Calculated properties

crystal, space group, system, method, remark, result, measured
NbTiN2, C2/m, -, AM05, -, computed band gap 0.00 eV, -
cupric oxide, P42/mmc, -3% isotropic strain within the (001) plane, CHGNet 0.3.0 (machine-learned potential), -, volume 10.7 Å³/atom, unstrained CuO (C2/c): volume = 10.13 Å³/atom (diffraction)
InCu2ScO4, P2/m, "(001) biaxial strain, ε_∥ = +1%, ε_⊥ = 0", revPBE, -, computed band gap 1.12 eV, -
PbSiSb2, R3m, 1 GPa, LDA, -, mean Fermi velocity 9.176 10⁵ m/s, -
Pd6TaSc, P4/mmm, +3% uniaxial deformation along [001], PBEsol, -, "energy relative to the unstrained cell 8.232 meV/atom; uniaxial stress, positive in tension 6.126 GPa", -
MgBeO2, P3m1, +1.5% uniaxial strain along [1-100], PBEsol, -, "energy relative to the unstrained cell 0.765 meV/atom; uniaxial stress, positive in tension 1.769 GPa", -
ZnNiSb2, P-3m1, on the lattice of AuNiSb2, PBE, -, computed band gap 0.00 eV, -
Na5LiS6, Amm2, -, PET-MAD-S 1.6 (machine-learned potential), -, volume 21.4 Å³/atom, -
ZrSiC2, R3m, +2.25% axial strain along [0001] at fixed cross-section, WC, -, "energy relative to the unstrained cell 6.830 meV/atom; uniaxial stress, positive in tension 7.648 GPa", -
monoclinic gallium oxide, -, +4.5% isotropic strain within the (001) plane, PBE0@PBE, -, computed smallest direct gap 3.922 eV, "unstrained Ga2O3 (β, C2/m): smallest direct gap = 4.9 eV (ARPES)"
NbHf4N5, I4/mmm, +2.4% isotropic strain within the (100) plane, PBE, -, lattice constant c 23.19 Å; density 12.28 g/cm³; mean distance to the nearest neighbour 2.251 Å; shortest distance from N to its first shell of neighbours 2.219 Å; longest distance from N to its first shell of neighbours 2.354 Å; strain normal to the (100) plane -1.649 %, -
FeInGaO4, R3m, -, PBE, not the ground state, density 5.894 g/cm³; mean distance to the nearest neighbour 2.010 Å; lattice constant a 3.364 Å; lattice constant c 26.24 Å; mean distance from the Fe site to its 5 nearest neighbours 2.110 Å, -